| crystal | symmetry | case | method | result | observed |
|---|---|---|---|---|---|
| TaMo$_4$Ga | Cmmm, #65 | - | r2SCAN | calculated bandgap energy 0.00 eV | - |
| corundum-type Ti$_2$O$_3$ | R$\bar{3}$c, #167 | - | PBEsol | bulk elastic modulus 232 GPa | bulk modulus = 207.6 GPa (adiabatic) |
| As$_7$P | R3m, #160 | - | r2SCAN+D4 | shear modulus G 25 GPa; Young modulus 62 GPa | - |
| CsWS$_3$ | C2/m, #12 | (001) surface | r2SCAN+rVV10 | surface energy γ 0.14 J/m2 | - |
| Zr$_2$Ni$_6$Rh | C2/m, #12 | (011) surface | r2SCAN | surface energy γ 2.31 J/m2 | - |
| Co$_2$IrPd$_6$ | P$\bar{3}$m1, #164 | - | r2SCAN | mass per unit volume 12.45 g/cm³; cohesive energy per atom 4.55 eV atom⁻¹; total DOS at the Fermi energy 1.083 per eV per atom | - |
| Sc$_4$Zr$_5$C$_8$ | P$\bar{3}$m1, #164 | - | r2SCAN | formation enthalpy -0.81 eV atom⁻¹ | - |
| MoCrAl3Si | P4mm | - | r2SCAN | formation enthalpy -0.20 eV atom⁻¹ | - |
| Cr3N4 | P-6m2 | - | r2SCAN | net magnetization 0.00 Bohr magnetons per atom | - |
| Ni$_3$Al$_4$O$_9$ | Cm, #8 | - | r2SCAN | bulk elastic modulus 203 GPa | - |
| Ag | P-3m1 | - | r2SCAN+rVV10 | mass per unit volume 10.22 g/cm³; energy relative to competing phases 56 meV per atom; cohesive energy per atom 3.11 eV atom⁻¹; total DOS at the Fermi energy 0.24 per eV per atom | Ag (Fm-3m): cohesive energy = 284 kJ/mol (0 K); Ag (phase not stated): density = 10.5 g/cm³ (293 K, cubic) |
| LaSiC$_6$ | P$\bar{1}$, #2 | - | r2SCAN+D4 | mass per unit volume 4.05 g/cm³; energy relative to competing phases 9 meV per atom; total DOS at the Fermi energy 0.19 per eV per atom | - |
| CsDyCdSe$_3$ | Cmcm, #63 | - | r2SCAN | bulk elastic modulus 25 GPa | - |
| AgAlS$_2$ | Pna2$_1$, #33 | - | HSE06 | calculated bandgap energy 3.34 eV | AgAlS2 (I-42d): band gap = 3.13 eV (single crystal, room-temperature gap) |
| NaSrGaO3 | Cc | - | HSE06 | calculated minimum direct band gap 4.49 eV; calculated band gap with SOC 4.48 eV | - |
| Zn$_4$NiS$_5$ | I$\bar{4}$, #82 | - | HSE06 | calculated minimum direct band gap 2.45 eV; mass per unit volume 4.04 g/cm³; energy relative to competing phases 34 meV per atom | - |